RbLi2BP2 in I4/mmm, no. 139 | LAK | average volume per atom 21.6 A^3/atom
ZrNi4Hg in F-43m | r2SCAN | average volume per atom 13.3 A^3/atom
ordered ZnI1.5Br0.5 in C2, no. 5 | r2SCAN+rVV10 | average volume per atom 34.4 A^3/atom
LiNi3Fe2O8 in R-3m | r2SCAN+U | average volume per atom 9.7 A^3/atom
Sc2SnC in P63/mmc, no. 194 | r2SCAN | average volume per atom 18.2 A^3/atom
inverse perovskite Eu3SnO | r2SCAN+rVV10 | average volume per atom 24.6 A^3/atom
Y6Ir2Al in Immm, no. 71 | r2SCAN | average volume per atom 25.8 A^3/atom
TlPrTe2 in R-3m | PBE | average volume per atom 37.6 A^3/atom
Pa3Os2RhP3 in P3m1, no. 156 | r2SCAN | average volume per atom 18.2 A^3/atom
NiIrO4 in I41md, no. 109 | r2SCAN+U | average volume per atom 10.1 A^3/atom
Ta4AlB4 in Immm, no spin | r2SCAN | average volume per atom 11.6 A^3/atom
Ba3Fe8As8 in P4/mmm | r2SCAN | average volume per atom 22.4 A^3/atom
Na3LaMg6As6 in R-3, no. 148 | r2SCAN | average volume per atom 23.1 A^3/atom
Rb3Co2O5 in Pm | r2SCAN+U | average volume per atom 19.3 A^3/atom
gadolinium dodecaboride in Fm-3m, no. 225 | PBE | average volume per atom 8.1 A^3/atom
Li5Sb in P6/mmm | PBE | average volume per atom 17.6 A^3/atom
AgBiO2 in C2/c, no. 15 | HSE06 | average volume per atom 22.7 A^3/atom
Fe4Co5Ge3 in Pmmm, no. 47 | r2SCAN | average volume per atom 11.6 A^3/atom
collinsite (Ca2Mg(PO4)2·2H2O) | HSE06 | average volume per atom 9.8 A^3/atom [measured: volume = 9.77 Å³/atom (diffraction)]
Na3OsO4 in Cmmm | r2SCAN | average volume per atom 11.5 A^3/atom
FeCoB in P6222, no. 180 | r2SCAN | average volume per atom 8.8 A^3/atom
GdRh2Si2 in I4/mmm, no. 139 | r2SCAN | average volume per atom 16.4 A^3/atom
Mn6FeCo3 in P4/nmm, no. 129 | r2SCAN | average volume per atom 12.6 A^3/atom
LiBr3 in C2/m | r2SCAN+rVV10 | average volume per atom 26.6 A^3/atom